Q: What does r²SCAN+rVV10 give for LiSiF5 [P-1]?
A: The shear modulus G is 27 GPa and the Young's modulus E is 68 GPa.

Q: What does r²SCAN+rVV10 give for Zr3Ge2 (221) [P4/mbm, tetragonal]?
A: The workfunction is 3.95 eV.

Task: estimate the r2SCAN meta-GGA result for ScWN3 [R3c].
Answer: hydrogenic donor binding energy 3.3 meV, donor Bohr radius 37.2 Å and static relative permittivity εr screening a point charge 59.4

Q: What does r²SCAN+rVV10 give for strontium tellurate [Pbcn, orthorhombic]?
A: The electron density-of-states effective mass is 0.54 m0, the valence-band DOS effective mass is 5.93 m0, the minimum energy separation to the next conduction band for states near the CBM is 0.56 eV, the electron effective mass in the lightest direction is 0.49 m0, the largest principal value of the conduction-band effective mass tensor is 0.68 m0 and the energy separation between the CBM and the opposite-spin conduction band edge is 0.00 eV.

Task: estimate the r2SCAN meta-GGA result for CaCu2Si (110) [Pnma, orthorhombic] (remark: on (110), O next to Ca and Cu, H to Cu).
Answer: r2SCAN dissociative adsorption energy of H2O (adjacent fragments) -1.98 eV

Task: estimate the r2SCAN meta-GGA result for Mn3CuAl4 [Pmmm, orthorhombic].
Answer: shear modulus G 74 GPa and Young's modulus E 179 GPa

Task: estimate the HSEsol result for Tl2CdGeTe4 [I-42m, tetragonal].
Answer: calculated smallest valence-to-conduction band separation at the same k-point 0.65 eV, calculated band gap in the presence of spin-orbit coupling 0.47 eV and density 7.43 g/cm^3

Task: estimate the r²SCAN+rVV10 result for the (130) surface of Zr3S [Cmcm].
Answer: workfunction 3.75 eV

Task: estimate the the study of a defect (r²SCAN, against HSE06's band edges) result for vanadium substituting for Sc in ScGaO3 [P63cm, hexagonal].
Answer: E_f(defect) at EF = (EV + EC)/2 for the most favorable chemical potentials 0.05 eV

Task: estimate the r²SCAN+rVV10 result for K2ZnS2 [Ibam, orthorhombic].
Answer: cell volume per atom 25.6 Å^3/atom

Q: What does r2SCAN meta-GGA give for ordered In0.75Ga0.25Sb (102) [I-42m, tetragonal]?
A: The H2O adsorption energy ΔE_ads in the molecular state from r2SCAN is -0.67 eV.

Task: estimate the r2SCAN meta-GGA result for Tb4PtGa12 [Im-3m, cubic].
Answer: density 8.80 g/cm^3, formation energy ΔEcp relative to the most competing phases -7 meV atom⁻¹ and DOS(EF) 0.19 per eV per atom

Task: estimate the r2SCAN meta-GGA result for NaAc3Pt8 [R3m, rhombohedral].
Answer: E_form -1.00 eV atom⁻¹

Q: What does r2SCAN meta-GGA give for Zr3Mn2Ni4 [P-1, triclinic]?
A: The cell volume per atom is 14.7 Å^3/atom.

Task: estimate the r²SCAN+rVV10 result for U3NbC4 [Pm-3m, cubic].
Answer: net magnetization 0.00 μB per atom

Task: estimate the r²SCAN+rVV10 result for Ta6Nb (11-20) [R-3, rhombohedral].
Answer: surface energy 3.06 J/m²

Task: estimate the r2SCAN meta-GGA result for the (10-2) surface of V3CrC [C2/m] (no spin).
Answer: workfunction 4.09 eV

Task: estimate the r²SCAN+rVV10 result for NaInGeSe4 [P21/c, monoclinic].
Answer: B0 14 GPa

Experiment gives NdNi2Sn2 (I4/mmm) a volume of 19.69 Å³/atom (diffraction).
Task: estimate the r2SCAN meta-GGA result for NdNi2Sn2 [P4/nmm, tetragonal].
Answer: cell volume per atom 19.7 Å^3/atom

Task: estimate the r²SCAN+rVV10 result for Sc4TaN5 [Immm, orthorhombic].
Answer: E_form -2.11 eV atom⁻¹

Q: What does r2SCAN meta-GGA give for TbIrGa3 [Pnma]?
A: The cell volume per atom is 18.6 Å^3/atom.

Task: estimate the r2SCAN meta-GGA result for a neutral N-site vacancy (VN) in SrGaN [P4/nmm, tetragonal].
Answer: net magnetic moment of the vacancy supercell relative to the pristine supercell 0.00 μB

Task: estimate the r2SCAN meta-GGA result for SrRh2P2 (103) [I4/mmm, tetragonal].
Answer: surface energy 0.80 J/m²

Q: What does r2SCAN meta-GGA give for Nd2ZnSi3 [Imm2, orthorhombic] (remark: 4f levels left out)?
A: The calculated band gap is 0.00 eV.

Task: estimate the r2SCAN meta-GGA result for Y2OS2 [P21/c, monoclinic].
Answer: shear modulus G 47 GPa and Young's modulus E 120 GPa

Q: What does r2SCAN meta-GGA give for ZrOs [Pm-3m] (elements: metals)?
A: The minimum site-exchange energy of two unlike atoms is 4.44 eV.

Q: What does r²SCAN+rVV10 give for TiGe [Cmcm, orthorhombic]?
A: The shear modulus G is 71 GPa and the Young's modulus E is 182 GPa.

Q: What does HSE06 hybrid DFT give for KPt2Se3 [P-3m1, trigonal]?
A: The calculated band gap is 1.70 eV.

Q: What does r²SCAN+rVV10 give for Hg3Te2S [Imm2]?
A: The cell volume per atom is 31.4 Å^3/atom.

Task: estimate the r2SCAN meta-GGA result for VMo4Si3 (210) [I4/mcm, tetragonal].
Answer: workfunction 4.46 eV

Q: What does r2SCAN meta-GGA give for CaAg2In [Fm-3m]?
A: The cell volume per atom is 21.5 Å^3/atom.

Q: What does r2SCAN meta-GGA give for ScTi2N3 [C2/m, monoclinic]?
A: The B0 is 267 GPa.